Computed values

* 2H-barium nickelate in P6_3/mmc, no. 194: r2SCAN meta-GGA formation enthalpy -1.96 eV atom⁻¹
* In4GaN5 in P21: r2SCAN meta-GGA formation enthalpy -0.19 eV atom⁻¹
* TlCuTiTe3 in Cmcm, no. 63: r2SCAN meta-GGA formation enthalpy -0.53 eV atom⁻¹
* LaYScAlO6 in P2_1, no. 4: r2SCAN meta-GGA formation enthalpy -3.70 eV atom⁻¹
* Bi2Re3O12 in P4/mmm: r2SCAN meta-GGA formation enthalpy -1.65 eV atom⁻¹
* YHfZr7Al3 in P2_1/m, no. 11: r2SCAN meta-GGA formation enthalpy -0.24 eV atom⁻¹
* α-yttrium trialuminide: r2SCAN meta-GGA formation enthalpy -0.47 eV atom⁻¹; vs observed: formation enthalpy = -185.6 kJ/mol, or -0.4809 eV/atom (Calvet calorimetry)
* Al13Ti3O21 in R-3: r2SCAN meta-GGA formation enthalpy -3.11 eV atom⁻¹
* Ta2WN in C2/m: r2SCAN meta-GGA formation enthalpy -0.44 eV atom⁻¹
* SrBeSiO4 in P4_122, no. 91: r2SCAN meta-GGA formation enthalpy -3.04 eV atom⁻¹
* Ta2Cr3Ge in P6_3/mmc, no. 194: r2SCAN meta-GGA formation enthalpy -0.16 eV atom⁻¹
* BeAl2O4 (beryllium aluminum oxide) in Pnma, no. 62: r2SCAN meta-GGA formation enthalpy -3.23 eV atom⁻¹; vs observed: formation enthalpy = -2300.8 kJ/mol (chrysoberyl, 298.15 K)